Na2S [P63/mmc] was studied in HSE06 hybrid DFT, where its calculated least direct gap equals 2.75 eV.
Within r2SCAN meta-GGA, Ni1 Pd1 Si2 [P21/m, monoclinic] is found to have a shear modulus of 74 GPa and a Young's modulus of 193 GPa.
Fe2ReAl [P4/mmm] was studied in PBEsol+DMFT at 600 K with a fixed double counting, paramagnetic, where its paramagnet's gap by DMFT equals 0.0 eV, its mass enhancement by DMFT equals 2.61, its electronic heat capacity coefficient γ by DMFT, per formula unit equals 41.5 mJ/(mol K²), its largest instantaneous local moment along one axis by DMFT equals 1.95 μB and its paramagnet's largest lasting local moment along one axis by DMFT equals 1.00 μB.
the Bi1 In2 Se1 (11-23) surface [P-3m1, trigonal] was studied in r2SCAN+rVV10, where its work function equals 4.83 eV.
Within r2SCAN meta-GGA, Ho5Ni2Bi [I4/mcm] is found to have a volume of 24.2 Å³ per atom.
Within r2SCAN+U, Ni1 O18 V11 [P1, triclinic] (remark: the magnetic order is undecided) is found to have a largest atomic moment of 1.63 μB, a magnetisation of 0.73 T, a size of the spin polarisation at Fermi level of 100 % and a lead of parallel spins over the best other order of -9 meV per magnetic atom.
In2 Ni6 Y3 [Im-3m, cubic] was studied in PBEsol+DMFT at 600 K with a fixed double counting, paramagnetic, where its paramagnet's gap by DMFT equals 0.0 eV, its mass enhancement by DMFT equals 1.18, its electronic heat capacity coefficient γ by DMFT, per formula unit equals 23.9 mJ/(mol K²), its largest instantaneous local moment along one axis by DMFT equals 1.00 μB and its paramagnet's largest lasting local moment along one axis by DMFT equals 0.05 μB.
Within r2SCAN meta-GGA, the (103) surface of Ti2NbPd [P4/mmm] is found to have a surface energy of 2.09 J/m².
B4 Ru1 [Pmmn, orthorhombic] was studied in derived from VASP (r2SCAN) and from the RPA on formation and cohesion (on r2SCAN's orbitals), where its disagreement between the RPA's formation energy and the functional's equals 0.04 eV per atom.
Experimentally, SbSiTe3 (R-3) has a band gap of 0.6 eV (powder, optical absorption edge). Within HSE06 hybrid DFT, SbSiTe3 [R-3] is found to have a calculated band gap of 1.05 eV.
Cu2 In2 Mg1 S5 [Cm, monoclinic] was studied in r2SCAN meta-GGA, where its shear modulus equals 25 GPa and its Young's modulus equals 67.1 GPa.
Al1 Cl6 Cr1 [C2, monoclinic] was studied in G0W0 from HSE06, where its least direct gap within one spin by G0W0 from HSE06 equals 5.49 eV, its splitting of the conduction edge between the spins by G0W0 from HSE06 equals 1.05 eV, its band gap by G0W0 from HSE06 equals 5.46 eV and its splitting of the valence edge between the spins by G0W0 from HSE06 equals 0.49 eV.